- (11-20)-oriented rhombohedral lithium gallium disulfide surface in R3m, rhombohedral, t_film = 5.4 Å: HSE06@PBE calculated bandgap 3.4 eV; vs observed: bulk LiGaS2 (Pna21): band gap = 4.15 eV
- trigonal Pt4S2SbSe5 in P3m1, trigonal, dopants far apart: PET-MAD-S 1.6 (machine-learned potential) (remark: doubtful: it includes the strain energy of another functional's geometry) energy of the pair relative to the two isolated defects -0.245 eV
- Pb2SO, 2D form: DFT (PBEsol) electron affinity χ 3.0 eV
- SnSi2Ge3N8 in Pm: DFT (PBEsol) volume per atom 12 Å³ per atom
- MgCdO2 in P4/mmm, (110) surface, 9.2 Å film: HSE06@PBE calculated minimum vertical band gap 3.331 eV
- tetragonal PtInAl in I-4m2, tetragonal, neutral aluminum vacancy, +3.6% biaxial strain in the (001) plane, 24-atom supercell: DFT (PBEsol) average DOS within approximately ±0.4 eV of the Fermi level 0.414 states/eV per atom
- Co2NiPtSi8 in P2/m: PET-OMat-S (machine-learned potential) G_VRH 43.84 GPa, E_Hill 120.7 GPa, highest Gamma-point phonon wavenumber of the calculated cell 397.0 cm^-1, energy relative to the composition-weighted average of CoNiSi4 and CoPtSi4 in their R-3m forms 7.383 meV per atom, ν_VRH 0.377, polycrystalline longitudinal elastic wave velocity v_l 6.075 km s⁻¹
- hexagonal GST147: r2SCAN+rVV10 cell length a 4.275 Å, c 24.15 Å; vs observed: a = 4.21, c = 23.65 Å (hexagonal)
- rhombohedral InBP2 in R3m, rhombohedral, silicon atom occupying an indium lattice site, 1 of 7 replaced: DFT (PBE) energy of substitution -0.6 eV
- (11-20)-oriented rhombohedral ordered Cd0.4Zn0.6S surface in R3m, rhombohedral, t_film = 3.9 Å: DFT (PBEsol) E_vac − E_VBM 6.1 eV
- CaF2-type cobalt disilicide, neutral silicon vacancy, Si-rich case, periodic cell with 24 atoms: BLYP (remark: doubtful: it includes the strain energy of another functional's geometry) formation enthalpy 1.2 eV
- MgZn4S3O2 in Imm2: DFT-LDA (remark: doubtful: it includes the strain energy of another functional's geometry) energy relative to the composition-weighted average of MgZn4O5 and MgZn4S5 in their Imm2 forms 58.27 meV per atom
- In6Al2P6SbAs in Cm: PET-MAD-S 1.6 (machine-learned potential) volume per atom 26 Å³ per atom
- tetragonal YNi2Si2 in I4/mmm, tetragonal, neutral yttrium vacancy, 25 atoms/cell: RPBE average DOS within approximately ±0.4 eV of the Fermi level 0.638 states/eV per atom
- MnCoPdNi in Pmm2, (110) surface, 4.2 Å film: DFT (PBEsol) net magnetic moment μ 1.7 μB per atom
- rhombohedral InAlS3 in R-3, rhombohedral, neutral aluminum vacancy, 30 atoms/cell: DFT (PBE) mean outward displacement of first-shell atoms from the defect site -0.033 Å, largest host-atom relaxation distance 1.092 Å
- hexagonal tantalum monophosphide in P-6m2, hexagonal, zirconium atom occupying a tantalum lattice site, -1.2% (0001) epitaxial strain, dopant fraction 1/18: DFT (PBE) energy of substitution -0.2 eV
- orthorhombic TiWO5 in Pmn21, orthorhombic: DFT (PBE) (remark: doubtful: it includes the strain energy of another functional's geometry) enthalpy of formation -2.5 eV atom⁻¹
- stannite-type copper cadmium tin selenide: DFT (PBEsol) calculated largest eigenvalue gap in the neighborhood of the Fermi level 0.439 eV, calculated HOMO-LUMO energy gap ΔE_HL 0.000 eV; vs observed: band gap = 0.96 eV
- NiFe, (110) slab, ca. 10 Å thick: DFT (PBEsol) work function φ 4.7 eV
- (110)-oriented half-Heusler YAuSn surface, t_film = 11.7 Å: PW91 (remark: doubtful: it includes the strain energy of another functional's geometry) surface energy per unit area 1.2 J/m^2
- orthorhombic ordered MoS1.5Se0.5 in Pmn21, orthorhombic, neutral molybdenum vacancy (next to 3 S and 3 Se), 24 atoms/cell: PBE+D3(BJ) mean outward displacement of first-shell atoms from the defect site -0.060 Å, largest host-atom relaxation distance 0.429 Å
- monoclinic GaAl2 in C2/c, monoclinic: DFT-LDA average DOS within approximately ±0.4 eV of the Fermi level 0.412 states/eV per atom
- (11-20)-oriented trigonal copper indium oxide surface in P3m1, trigonal, t_film = 3.5 Å: DFT (PBEsol) E_vac − E_VBM 5.0 eV
- orthorhombic InCr3O4Cl4 in Pmm2, orthorhombic: r2SCAN+rVV10 net magnetic moment μ 0.8 μB per atom
- TiBr3Cl in C2: PBE+D3(BJ) volume per atom 28 Å³ per atom
- diamond cubic Si in Fd-3m: HSE03 calculated largest eigenvalue gap in the neighborhood of the Fermi level 1.045 eV, calculated HOMO-LUMO energy gap ΔE_HL 1.045 eV; vs observed: band gap = 1.12 eV (adamantine, 300 K)
- tetragonal ordered PbS0.25Se0.75 in P4/mmm, tetragonal, neutral selenium on the sulfur site, 32 atoms/cell: DFT (PBE) calculated largest eigenvalue gap in the neighborhood of the Fermi level 0.260 eV, calculated HOMO-LUMO energy gap ΔE_HL 0.260 eV
- (111)-oriented cuprite-type disilver oxide surface, t_film = 8.2 Å: DFT (PBEsol) surface energy per unit area 0.6 J/m^2
- rhombohedral Nb2CS2 in R-3m, rhombohedral: r2SCAN+D3(BJ) volume per atom 16 Å³ per atom; vs observed: volume = 15.76 Å³/atom (diffraction)
- tetragonal yttrium oxide iodide in P4/nmm, tetragonal, 2D form, number of layers: 1: PBE+D3(BJ) cleavage energy 0.3 J/m^2
- (001)-oriented monoclinic AuTeI surface in P21/c, monoclinic, t_film = 7.1 Å: DFT (PBEsol) surface energy per unit area 0.2 J/m^2